## Ni4Pd (space group I4/m)
r²SCAN+rVV10 results
volume per atom: 11 Å³/atom

## LiZn2InTe4 (space group I-4, No. 82)
hybrid DFT (HSE06) results
volume per atom: 31 Å³/atom

## Co6BeSi12 (space group Cm, No. 8)
DFT (r2SCAN) results
volume per atom: 12 Å³/atom

## Si3BP5 (space group P-3m1, No. 164)
r²SCAN+rVV10 results
volume per atom: 18 Å³/atom

## OII-TiO2
DFT (r2SCAN) results
volume per atom: 9 Å³/atom
measured: TiO2 (P42/mnm): volume 10.39 Å³/atom (diffraction)

## CuHfO3 (space group P2_1, No. 4)
DFT (r2SCAN) results
volume per atom: 12 Å³/atom

## SrTaCu2As3 (space group Pnma)
DFT (r2SCAN) results
volume per atom: 22 Å³/atom

## beta-AgVO3 (space group Cm, No. 8), spin-unpolarized
r²SCAN+U+rVV10 results
volume per atom: 12 Å³/atom
measured: AgVO3 (C2/c): volume 14.08 Å³/atom (diffraction)

## La5SnSi2O (space group I4/mcm, No. 140)
DFT (r2SCAN) results
volume per atom: 29 Å³/atom

## Sr3Al8 (space group I4/mmm, No. 139)
DFT (r2SCAN) results
volume per atom: 24 Å³/atom

## YNiC2 (space group P4/nmm, No. 129)
DFT (r2SCAN) results
volume per atom: 12 Å³/atom

## HgCd4S5 (space group I-4, No. 82)
r²SCAN+rVV10 results
volume per atom: 25 Å³/atom

## RbAg(NO3)F (space group Pnn2, No. 34)
DFT (r2SCAN) results
volume per atom: 16 Å³/atom

## CsRbRuO4 (space group Pnma, No. 62)
DFT (r2SCAN) results
volume per atom: 21 Å³/atom

## BePtSe3 (space group P6_3/mmc, No. 194)
r²SCAN+rVV10 results
volume per atom: 22 Å³/atom

## ThNi2Al3 (space group P6/mmm, No. 191)
DFT (r2SCAN) results
volume per atom: 16 Å³/atom